DFT results

Compound; Symmetry; Functional; Calculated band gap [eV]; lab value
monoclinic ZnSiO3 pyroxene; -; HSE06 hybrid DFT; 5.55; -
PtCs2P6; P-31m; r2SCAN meta-GGA; 0.59; -
AuLi3S2; P4_2/mcm; HSE06 hybrid DFT; 2.73; -
MoZnN2; R3m; HSE06 hybrid DFT; 0.58; -
Pb2Cs2S3; C2; HSE06 hybrid DFT; 2.17; -
KSbO3; Fd-3m; HSE06 hybrid DFT; 3.14; -
NaAg(NO2)2; Cm; HSE06 hybrid DFT; 3.45; -
Mn2Ni2Cu; I4mm; r2SCAN meta-GGA; 0.00; -
Al2SeS2; C2/m; HSE06 hybrid DFT; 1.55; -
Na6Cu9(PO4)8; P-1; r2SCAN meta-GGA; 1.25; -
Mn2RbS4; P2/m; DFT (PBE); 0.00; -
elpasolite YNaRb2F6; Fm-3m; r2SCAN0; 10.19; -
Ca2H13B3; Pm; HSE06 hybrid DFT; 4.82; -
TaK2O3F; I4mm; HSE06 hybrid DFT; 3.84; -
CoNi2Se4; Fd-3m; r2SCAN meta-GGA; 0.00; -
Mg5Fe2H12; Cm; HSE06 hybrid DFT; 1.30; -
CdSiN2; Pna2_1; an optimally tuned hybrid with spin-orbit coupling; 3.18; -
tetragonal NbKO3; -; r2SCANh; 2.79; -
BaMg(CO3)2; R-3c; r2SCAN+rVV10; 4.90; -
TiCa2O4; Fddd; HSE06 hybrid DFT; 5.27; -
TcCoF6; R-3; r2SCAN+U; 2.55; -
Cd3Tl2Te4; P-4m2; HSE06 hybrid DFT; 1.36; -
LaCuSnS3; P21/m; DFT (PBEsol); 0.00; -
NbNaCl6; P312; HSE06 hybrid DFT; 3.36; -
ThPt; Pnma; DFT (PBE); 0.00; ThPt (B_f, Cmcm): band gap 0 eV (a metal, no gap)
Ga8Ni3Lu3; Immm; r2SCAN meta-GGA; 0.00; -
β-HgCu2I4; -; DD-r2SCANH with spin-orbit coupling; 1.74; HgCu2I4 (I-42m): band gap 1.96 eV (film, optical measurement)
Pd2OsSc6; P-62m; DFT (PBE); 0.00; -
W2Al2Sr3O12; P-4m2; HSE06 hybrid DFT; 4.00; -
Pb3BaBr4F4; P4mm; HSE06 hybrid DFT; 3.95; -
InAgRb2Br6; Pmc2_1; HSE06 hybrid DFT; 2.00; -
BeB2O3F2; R3; an optimally tuned hybrid; 12.40; -